Calculated properties

[r²SCAN+rVV10] LiMoSe2 [P-1]: E_f = -0.88 eV per atom
[HSE06] MgBeSi2P4 [P2_1]: E_f = -0.43 eV per atom
[r²SCAN+rVV10] H2Si2C2O [P-3m1]: E_f = -0.83 eV per atom
[r²SCAN] Lu2Sc6N7 [Fm-3m]: E_f = -1.98 eV per atom
[r²SCANh] Mg2HfZrIr4 [P4/mmm]: E_f = -0.96 eV per atom
[HSE06+D3] CsMg2BiTe [Pnma]: E_f = -0.77 eV per atom
[r²SCAN] Fe2SbTe3 [P21]: E_f = -0.01 eV per atom
[r²SCAN] Dy5Mo(BO3)6 [P-3]: E_f = -3.16 eV per atom
[r²SCAN+U] MnSb2O6 [P321]: E_f = -1.79 eV per atom
[r²SCAN] chalcopyrite CuFeS2: E_f = -0.55 eV per atom [expt.: formation enthalpy = -194 kJ/mol (at 298.15 K, from equilibrium measurements)]
[r²SCAN] Mg2FeIr5B2 [P4/mbm]: E_f = -0.49 eV per atom
[r²SCAN+rVV10] In2SnSe [I-42d]: E_f = -0.28 eV per atom